Computed values

formula	space group	system	functional	result	experiment
Al2PdRh	Fm-3m	wavelength: 633, thickness: 10	PBEsol, from the optical spectrum	intraband plasma frequency 6.71 eV	-
scheelite-type strontium molybdate(VI)	I41/a	-	Boltzmann equation in r²SCAN+U	r2SCAN+U coherence fraction κC/(κP + κC) at 300 K 7 %; ratio of κph along the most conductive direction to that along the least conductive (300 K, Boltzmann equation, r²SCAN+U) 1.16; lattice thermal conductivity along the least conductive direction at 300 K (BTE, r2SCAN+U) 3.33 W/(m K); mean relative phonon linewidth at 300 K (r2SCAN+U) 2.1 %; r2SCAN+U BTE lattice thermal conductivity κ_lat at 300 K, averaged over x, y and z 3.69 W/(m K)	thermal conductivity 4.2 W/(m K) (in the basal plane, 300 K)
Be6GeO8	P-42m	temperature: 300, mass of: Be, mass: 24.3	Boltzmann equation in r²SCAN, with Be's mass set to 24.3	off-diagonal share of the phonon thermal conductivity at 300 K from r2SCAN Boltzmann transport with one atomic species assigned a different mass 0.71 %; four-phonon contribution to the total scattering rate of heat-carrying phonons at 300 K with one element's mass modified (BTE, r2SCAN) 2.0 %; mean free path Λ50 at which the normalized cumulative κ_lat reaches 0.5 (r²SCAN BTE, one element's mass modified, T = 300 K) 107.1 nm; κL along a at 300 K (BTE, r2SCAN, one element's mass modified) 50.98 W/(m K); r2SCAN lattice thermal conductivity κ_lat in the b direction at 300 K from the Boltzmann transport equation with one element's mass altered 50.98 W/(m K); c-axis lattice thermal conductivity at 300 K from the Boltzmann transport equation in r2SCAN with the atomic mass of one element altered 45.23 W/(m K)	-
Ni3Co	P63/mmc	double counting: fixed, bands: r2scan, kelvin: 600	r²SCAN+DMFT at 600 K with a fixed double counting	relative change in resistivity for a tenfold reduction in the assumed scattering rate 27 %; κe(600 K) from paramagnetic DMFT 35.3 W/(m K)	-
Na3B4C4	P-6m2	-	r2SCAN	shear modulus 77 GPa; modulus of elasticity 193 GPa	-
Pt8Co	I4/mmm	-	r2SCAN	magnetization M 0.48 μB/atom	-
SrHg3Ti4O12	R-3	gap: HSE06, wavelength: 450, thickness: 500	r²SCAN with independent particles and HSE06's gap, at 450 nm	refractive index n at 450 nm (below the direct band gap) 2.66; birefringence Δn at 450 nm for a photon energy below the direct gap 0.011	-
Zr2Rh2O7	Fd-3m	-	r2SCAN	E_form -2.37 eV/atom	-